First-principles data

Q: What does r2SCAN meta-GGA give for PbCdSn2Se4 (Pmmm)?
A: The volume is 26.7 Å3/atom.

Q: What does PET-MAD-S 1.6+D3(BJ) (machine-learned potential) give for AgCuCdSnS₄ (No. 82)?
A: The volume is 22.4 Å3/atom.

Q: What does rMS-RPBEl give for wurtzite BeO ((101̄0)-plane biaxial strain: +1%)?
A: The volume is 7.2 Å3/atom.
Experimentally, unstrained BeO (P63mc) has a volume of 6.90 Å³/atom (diffraction).

Q: What does PET-OMAD-S (machine-learned potential) give for Ga2Al2P3Sb (C2)?
A: The volume is 22.1 Å3/atom.

Task: estimate the BEEF-vdW result for LaCu₂Zn₂ (No. 139) ((110)-plane biaxial strain: +3%).
Answer: volume 19.5 Å3/atom

Q: What does r2SCAN meta-GGA give for La₃FeBi (No. 160) ((0001)-plane biaxial strain: +1%)?
A: The volume is 29.8 Å3/atom.

Q: What does DFT (PBEsol) give for Sc₃Al₂AgSe₈ (No. 160)?
A: The volume is 23.3 Å3/atom.

Q: What does SevenNet-0+D3(BJ) (machine-learned potential) give for Hf₃ZrSe₈ (No. 10)?
A: The volume is 24.5 Å3/atom.